lanthanum phosphate (P2₁/c, No. 14), temperature: 300 | Boltzmann equation in r²SCAN | mean lattice thermal conductivity in r2SCAN at 300 K 3.31 W/(m K) | lattice thermal conductivity in its worst direction at 300 K by the Boltzmann equation in r2SCAN 2.72 W/(m K) | ratio of the best direction's lattice thermal conductivity to the worst's at 300 K by the Boltzmann equation in r2SCAN 1.51 | mean width of the phonons, as a share of their frequency, in r2SCAN at 300 K 1.8 % | share of the lattice thermal conductivity that is tunnelling between modes at 300 K by the Boltzmann equation in r2SCAN 10 % [observed: thermal conductivity 3.61 W/(m K) (polycrystal, 298 K, from thermal diffusivity)]
Li2B2Se5 (Cmme), temperature: 300 | Boltzmann equation in r²SCAN | mean lattice thermal conductivity in r2SCAN at 300 K 0.87 W/(m K)
RhPS (R3, No. 146), temperature: 300 | Boltzmann equation in r²SCAN | mean lattice thermal conductivity in r2SCAN at 300 K 37.9 W/(m K)
Tl₄Al₃Si₃O₁₂Cl (P4̄3n, No. 218), temperature: 300 | Boltzmann equation in r²SCAN | mean lattice thermal conductivity in r2SCAN at 300 K 1.38 W/(m K) | lattice thermal conductivity in its worst direction at 300 K by the Boltzmann equation in r2SCAN 1.38 W/(m K) | ratio of the best direction's lattice thermal conductivity to the worst's at 300 K by the Boltzmann equation in r2SCAN 1.00 | mean width of the phonons, as a share of their frequency, at 300 K by the Boltzmann equation in r2SCAN 3.4 % | share of the lattice thermal conductivity that is tunnelling between modes at 300 K by the Boltzmann equation in r2SCAN 39 %
Na₂Ca(CO₃)₂ (R3̄, No. 148), temperature: 300 | Boltzmann equation in r²SCAN | mean lattice thermal conductivity in r2SCAN at 300 K 1.77 W/(m K)
orthorhombic ruthenium ditelluride, temperature: 300 | Boltzmann equation in r²SCAN | mean lattice thermal conductivity in r2SCAN at 300 K 23.3 W/(m K)
LiCaCl3 (C2/m), temperature: 300 | Boltzmann equation in r²SCAN | mean lattice thermal conductivity in r2SCAN at 300 K 1.76 W/(m K)
Rb₂SrBeI₆ (Cmc2₁, No. 36), temperature: 300 | Boltzmann equation in r²SCAN | mean lattice thermal conductivity in r2SCAN at 300 K 0.23 W/(m K) | lattice thermal conductivity in its worst direction at 300 K by the Boltzmann equation in r2SCAN 0.20 W/(m K) | ratio of the best direction's lattice thermal conductivity to the worst's at 300 K by the Boltzmann equation in r2SCAN 1.29 | mean width of the phonons, as a share of their frequency, at 300 K by the Boltzmann equation in r2SCAN 7.2 % | share of the lattice thermal conductivity that is tunnelling between modes at 300 K by the Boltzmann equation in r2SCAN 42 %
MgTi₂O₃ (R3̄m, No. 166), temperature: 300 | Boltzmann equation in r²SCAN | mean lattice thermal conductivity in r2SCAN at 300 K 49.4 W/(m K)
cesium hafnium chloride (P3̄m1, No. 164), temperature: 300 | Boltzmann equation in r²SCAN | mean lattice thermal conductivity in r2SCAN at 300 K 0.42 W/(m K) | lattice thermal conductivity in its worst direction at 300 K by the Boltzmann equation in r2SCAN 0.33 W/(m K) | ratio of the best direction's lattice thermal conductivity to the worst's at 300 K by the Boltzmann equation in r2SCAN 1.40 | mean width of the phonons, as a share of their frequency, at 300 K by the Boltzmann equation in r2SCAN 6.3 % | share of the lattice thermal conductivity that is tunnelling between modes at 300 K by the Boltzmann equation in r2SCAN 23 %
zircon lutetium orthovanadate | Boltzmann equation in r²SCAN | mean lattice thermal conductivity in r2SCAN at 300 K 6.86 W/(m K) [observed: thermal conductivity 8 W/(m K) (single crystal, along c, undoped, approximate literature average)]
lead(II) oxide (P2₁3, No. 198), temperature: 300 | Boltzmann equation in r²SCAN | mean lattice thermal conductivity in r2SCAN at 300 K 5.23 W/(m K) | lattice thermal conductivity in its worst direction at 300 K by the Boltzmann equation in r2SCAN 5.23 W/(m K) | ratio of the best direction's lattice thermal conductivity to the worst's at 300 K by the Boltzmann equation in r2SCAN 1.00 | mean width of the phonons, as a share of their frequency, at 300 K by the Boltzmann equation in r2SCAN 1.4 % | share of the lattice thermal conductivity that is tunnelling between modes at 300 K by the Boltzmann equation in r2SCAN 2 % [observed: PbO (phase not stated): thermal conductivity 2.9 W/(m K) (polycrystal, 311 K)]
Ra2SiO4 (Pnma), temperature: 300 | Boltzmann equation in r²SCAN | mean lattice thermal conductivity in r2SCAN at 300 K 1.14 W/(m K) | lattice thermal conductivity in its worst direction at 300 K by the Boltzmann equation in r2SCAN 0.98 W/(m K) | ratio of the best direction's lattice thermal conductivity to the worst's at 300 K by the Boltzmann equation in r2SCAN 1.32 | mean width of the phonons, as a share of their frequency, at 300 K by the Boltzmann equation in r2SCAN 4.5 % | share of the lattice thermal conductivity that is tunnelling between modes at 300 K by the Boltzmann equation in r2SCAN 21 %
Ba₂Ca(BO₃)₂ (C2/m, No. 12) | Boltzmann equation in r²SCAN | mean lattice thermal conductivity in r2SCAN at 300 K 2.64 W/(m K)
LuPaO₄ (R3̄m, No. 166), temperature: 300 | Boltzmann equation in r²SCAN | mean lattice thermal conductivity in r2SCAN at 300 K 6.9 W/(m K) | lattice thermal conductivity in its worst direction at 300 K by the Boltzmann equation in r2SCAN 6.52 W/(m K) | ratio of the best direction's lattice thermal conductivity to the worst's at 300 K by the Boltzmann equation in r2SCAN 1.10 | mean width of the phonons, as a share of their frequency, at 300 K by the Boltzmann equation in r2SCAN 3.2 % | share of the lattice thermal conductivity that is tunnelling between modes at 300 K by the Boltzmann equation in r2SCAN 8 %
Hg₂GeS₄ (P4̄2m, No. 111), temperature: 300 | Boltzmann equation in r²SCAN | mean lattice thermal conductivity in r2SCAN at 300 K 0.84 W/(m K)
delafossite CuInO2 (R-3m), temperature: 300 | Boltzmann equation in r²SCAN | mean lattice thermal conductivity in r2SCAN at 300 K 29.8 W/(m K)
rhombohedral barium titanate (R3m, No. 160), temperature: 300 | Boltzmann equation in r²SCAN | mean lattice thermal conductivity in r2SCAN at 300 K 7.3 W/(m K) [observed: BaTiO3 (P4mm): thermal conductivity 6.2 W/(m K) (300 K)]
KScO2 (R-3m), temperature: 300 | Boltzmann equation in r²SCAN | mean lattice thermal conductivity in r2SCAN at 300 K 9.9 W/(m K)
Zn₃WN₄ (I4̄2m, No. 121), temperature: 300 | Boltzmann equation in r²SCAN | mean lattice thermal conductivity in r2SCAN at 300 K 42.2 W/(m K) | lattice thermal conductivity in its worst direction at 300 K by the Boltzmann equation in r2SCAN 41.66 W/(m K) | ratio of the best direction's lattice thermal conductivity to the worst's at 300 K by the Boltzmann equation in r2SCAN 1.04 | mean width of the phonons, as a share of their frequency, at 300 K by the Boltzmann equation in r2SCAN 0.6 % | share of the lattice thermal conductivity that is tunnelling between modes at 300 K by the Boltzmann equation in r2SCAN 0.0 %
NaAlSeS (Pna2₁, No. 33), temperature: 300 | Boltzmann equation in r²SCAN | mean lattice thermal conductivity in r2SCAN at 300 K 1.22 W/(m K) | lattice thermal conductivity in its worst direction at 300 K by the Boltzmann equation in r2SCAN 0.91 W/(m K) | ratio of the best direction's lattice thermal conductivity to the worst's at 300 K by the Boltzmann equation in r2SCAN 1.76 | mean width of the phonons, as a share of their frequency, at 300 K by the Boltzmann equation in r2SCAN 6.0 % | share of the lattice thermal conductivity that is tunnelling between modes at 300 K by the Boltzmann equation in r2SCAN 23 %
lithium orthotitanate (Cmcm, No. 63), temperature: 300 | Boltzmann equation in r²SCAN | mean lattice thermal conductivity in r2SCAN at 300 K 10.2 W/(m K) | lattice thermal conductivity in its worst direction at 300 K by the Boltzmann equation in r2SCAN 8.36 W/(m K) | ratio of the best direction's lattice thermal conductivity to the worst's at 300 K by the Boltzmann equation in r2SCAN 1.46 | mean width of the phonons, as a share of their frequency, at 300 K by the Boltzmann equation in r2SCAN 2.1 % | share of the lattice thermal conductivity that is tunnelling between modes at 300 K by the Boltzmann equation in r2SCAN 7 %
calcium stannate (Pnma, No. 62), temperature: 300 | Boltzmann equation in r²SCAN | mean lattice thermal conductivity in r2SCAN at 300 K 7.09 W/(m K) | lattice thermal conductivity in its worst direction at 300 K by the Boltzmann equation in r2SCAN 6.82 W/(m K) | ratio of the best direction's lattice thermal conductivity to the worst's at 300 K by the Boltzmann equation in r2SCAN 1.09 | mean width of the phonons, as a share of their frequency, at 300 K by the Boltzmann equation in r2SCAN 1.9 % | share of the lattice thermal conductivity that is tunnelling between modes at 300 K by the Boltzmann equation in r2SCAN 7 % [observed: thermal conductivity 0.0302 W/(cm K) (317.9 K, specimen density 5.08 g/cm3, 0.57% water absorption, second run)]
CuRhO2 (P63/mmc), temperature: 300 | Boltzmann equation in r²SCAN | mean lattice thermal conductivity in r2SCAN at 300 K 84.9 W/(m K) | lattice thermal conductivity in its worst direction at 300 K by the Boltzmann equation in r2SCAN 83.99 W/(m K) | ratio of the best direction's lattice thermal conductivity to the worst's at 300 K by the Boltzmann equation in r2SCAN 1.03 | mean width of the phonons, as a share of their frequency, at 300 K by the Boltzmann equation in r2SCAN 0.3 % | share of the lattice thermal conductivity that is tunnelling between modes at 300 K by the Boltzmann equation in r2SCAN 0.0 %
Mg2TiO4 (Imma), temperature: 300 | Boltzmann equation in r²SCAN | mean lattice thermal conductivity in r2SCAN at 300 K 16.3 W/(m K) | lattice thermal conductivity in its worst direction at 300 K by the Boltzmann equation in r2SCAN 14.97 W/(m K) | ratio of the best direction's lattice thermal conductivity to the worst's at 300 K by the Boltzmann equation in r2SCAN 1.21 | mean width of the phonons, as a share of their frequency, at 300 K by the Boltzmann equation in r2SCAN 1.1 % | share of the lattice thermal conductivity that is tunnelling between modes at 300 K by the Boltzmann equation in r2SCAN 5 %
wolframite-type ScTaO4 (P2/c), temperature: 300 | Boltzmann equation in r²SCAN | mean lattice thermal conductivity in r2SCAN at 300 K 9.53 W/(m K) | lattice thermal conductivity in its worst direction at 300 K by the Boltzmann equation in r2SCAN 7.02 W/(m K) | ratio of the best direction's lattice thermal conductivity to the worst's at 300 K by the Boltzmann equation in r2SCAN 1.71 | mean width of the phonons, as a share of their frequency, at 300 K by the Boltzmann equation in r2SCAN 1.6 % | share of the lattice thermal conductivity that is tunnelling between modes at 300 K by the Boltzmann equation in r2SCAN 4 %
rhombohedral LaGaO3 (R-3c), temperature: 300 | Boltzmann equation in r²SCAN | mean lattice thermal conductivity in r2SCAN at 300 K 3.5 W/(m K)
Li4O(O2) (C2/m), temperature: 300 | Boltzmann equation in r²SCAN | mean lattice thermal conductivity in r2SCAN at 300 K 6.87 W/(m K) | lattice thermal conductivity in its worst direction at 300 K by the Boltzmann equation in r2SCAN 5.75 W/(m K) | ratio of the best direction's lattice thermal conductivity to the worst's at 300 K by the Boltzmann equation in r2SCAN 1.49 | mean width of the phonons, as a share of their frequency, in r2SCAN at 300 K 3.3 % | share of the lattice thermal conductivity that is tunnelling between modes at 300 K by the Boltzmann equation in r2SCAN 16 %
IrSbS (P21/c), temperature: 300 | Boltzmann equation in r²SCAN | mean lattice thermal conductivity in r2SCAN at 300 K 24.8 W/(m K) | lattice thermal conductivity in its worst direction at 300 K by the Boltzmann equation in r2SCAN 22.60 W/(m K) | ratio of the best direction's lattice thermal conductivity to the worst's at 300 K by the Boltzmann equation in r2SCAN 1.21 | mean width of the phonons, as a share of their frequency, at 300 K by the Boltzmann equation in r2SCAN 0.2 % | share of the lattice thermal conductivity that is tunnelling between modes at 300 K by the Boltzmann equation in r2SCAN 0.0 %
Nd₃NbO₇ (C222₁, No. 20), temperature: 300 | Boltzmann equation in r²SCAN | mean lattice thermal conductivity in r2SCAN at 300 K 2.77 W/(m K) | lattice thermal conductivity in its worst direction at 300 K by the Boltzmann equation in r2SCAN 1.94 W/(m K) | ratio of the best direction's lattice thermal conductivity to the worst's at 300 K by the Boltzmann equation in r2SCAN 2.03 | mean width of the phonons, as a share of their frequency, in r2SCAN at 300 K 3.5 % | share of the lattice thermal conductivity that is tunnelling between modes at 300 K by the Boltzmann equation in r2SCAN 21 %
Sm₃Ga₅TiO₁₄ (P3, No. 143), temperature: 300 | Boltzmann equation in r²SCAN | mean lattice thermal conductivity in r2SCAN at 300 K 1.67 W/(m K) | lattice thermal conductivity in its worst direction at 300 K by the Boltzmann equation in r2SCAN 1.36 W/(m K) | ratio of the best direction's lattice thermal conductivity to the worst's at 300 K by the Boltzmann equation in r2SCAN 1.68 | mean width of the phonons, as a share of their frequency, in r2SCAN at 300 K 3.5 % | share of the lattice thermal conductivity that is tunnelling between modes at 300 K by the Boltzmann equation in r2SCAN 35 %
CuGaSi₂As₄ (I4̄2m, No. 121), temperature: 300 | Boltzmann equation in r²SCAN | mean lattice thermal conductivity in r2SCAN at 300 K 30.3 W/(m K) | lattice thermal conductivity in its worst direction at 300 K by the Boltzmann equation in r2SCAN 23.99 W/(m K) | ratio of the best direction's lattice thermal conductivity to the worst's at 300 K by the Boltzmann equation in r2SCAN 1.39 | mean width of the phonons, as a share of their frequency, at 300 K by the Boltzmann equation in r2SCAN 0.5 % | share of the lattice thermal conductivity that is tunnelling between modes at 300 K by the Boltzmann equation in r2SCAN 0.0 %